Calculated properties

| Crystal | Space group | System | Theory | Remark | Result | expt. |
|---|---|---|---|---|---|---|
| Sc2CoAl3 | P63/mmc | (10-10) facet | r²SCAN | - | surface energy γ 1.52 J m-2 | - |
| Ta3Nb2O11Cl2 | Amm2 | - | r2SCAN+D4 | - | volume 15.6 Å³ per atom | - |
| Bi2Se2S | Pnma | - | DD-r2SCANH with spin-orbit coupling | - | difference between the lowest direct and fundamental band gaps (E_dir − Eg) in DD-r2SCANH 0.09 eV | - |
| gallium(II) sulfide | P42/m | - | r2SCAN+rVV10, without spin-orbit coupling, over all directions | - | effective mass of electrons 1.78 m0 | - |
| CsCuAl2Te4 | Ima2 | (100) facet | r2SCAN+rVV10 | - | surface energy γ 0.20 J m-2 | - |
| Ru3Ga | P63/mmc | - | r²SCAN | - | largest site-resolved magnetic moment 0.77 μB; magnetization 0.49 T; abs(P(EF)) 29 %; FM stabilisation energy against the most favourable competing order 11 meV per magnetic atom | - |
| lithium gallate | Pnma | - | r²SCAN | - | high-frequency dielectric constant ε∞ (r2SCAN) 3.62 | LiGaO2 (Pna21): electronic permittivity 3.02 (along c, by spectroscopic ellipsometry) |
| ordered Hg0.75Cd0.25O | C2 | - | r2SCAN+rVV10 | - | heat of formation -0.66 eV/atom | - |
| spinel cadmium indium sulfide | - | (110) facet | r2SCAN+rVV10 | may be polar | surface energy γ 0.73 J m-2 | - |
| La4Zn2O | I4/mmm | - | r2SCAN+rVV10 | - | heat of formation -1.04 eV/atom | - |
| Ca2CoFeO5 | Ima2 | - | r²SCAN | - | K0 137 GPa | - |
| HgHf2S4 | P-3m1 | - | r²SCAN | - | elastic shear modulus 14 GPa; E-modulus 35 GPa | - |
| CsAlSnO4 | P21 | - | r²SCAN | - | heat of formation -2.30 eV/atom | - |
| GaB4As5 | I-4 | (120) surface | r²SCAN | - | ionisation energy 5.27 eV | - |
| rhombohedral Al4C3 | R-3m | - | r²SCAN | - | heat of formation -0.22 eV/atom | formation enthalpy -208.8 kJ/mol (298.15 K) |
| Zr11Sn2N10 | R-3m | - | r²SCAN | - | K0 194 GPa | - |
| LiSrCaMg2AlN4 | P21/m | (100) surface | r²SCAN | - | surface energy γ 1.20 J m-2 | - |
| LiMg4Cd2AlTe8 | I-4m2 | - | r2SCAN+rVV10 | - | elastic shear modulus 13 GPa; E-modulus 35 GPa | - |
| CaSnTe2 | P4/mmm | - | r2SCAN+rVV10 | - | heat of formation -1.10 eV/atom | - |
| Th2Ir2Pt4Ga | P-1 | (001) facet | RPBE | - | DFT-RPBE adsorption energy E_ads of H -0.19 eV; ΔE_CH3* (RPBE) 1.24 eV; RPBE ΔΔE_ads (H − CH3) -1.43 eV | - |
| La5NSe4 | P-1 | - | r²SCAN | - | heat of formation -2.08 eV/atom | - |
| RuSi2 | Cmce | - | r²SCAN | - | heat of formation -0.57 eV/atom | RuSi2 (phase not stated): formation enthalpy -16 kcal/mol (298 K) |
| MnIn23As8Se23Br | Cm | (100) surface | r2SCAN+rVV10 | may be polar | surface energy γ 0.58 J m-2 | - |
| PbTiGeO6 | P21/c | - | r2SCAN+rVV10 | - | net magnetization 0.00 μB per atom | - |
| CaNd2Ga2O7 | Cmc21 | - | r²SCAN | 4f moments left out | net magnetization 0.00 μB per atom | - |
| Sc2Re3Al | P63/mmc | (0001) facet | r²SCAN | - | E_vac − EF 3.67 eV | - |
| Co3RuPd2 | R3m | - | r²SCAN | - | ρ_calc 10.58 g/cc; E_hull (compound itself excluded from the hull) 108 meV/atom; atomization energy per atom 4.68 eV/atom; DOS at EF 0.83 per eV per atom | - |
| AgIrS2 | P21/m | - | r2SCANh | - | calculated direct gap Eg^dir 2.00 eV; calculated band gap with SOC 1.73 eV; ρ_calc 7.74 g/cc; E_hull (compound itself excluded from the hull) -30 meV/atom | - |
| Mg2Ti4N3 | R-3m | (0001) surface, slab: large | BEEF-vdW, on RPBE's structures | - | H adsorption energy (BEEF-vdW) -0.35 eV | - |
| Li2Sr2IF5 | P4/nmm | - | r²SCAN | - | heat of formation -3.43 eV/atom | - |
| zinc silicon nitride | Pca21 | (110) facet | r²SCAN | - | ionisation energy 5.31 eV | - |
| Nb5N8 | Cmm2 | - | r²SCAN | - | heat of formation -0.95 eV/atom | - |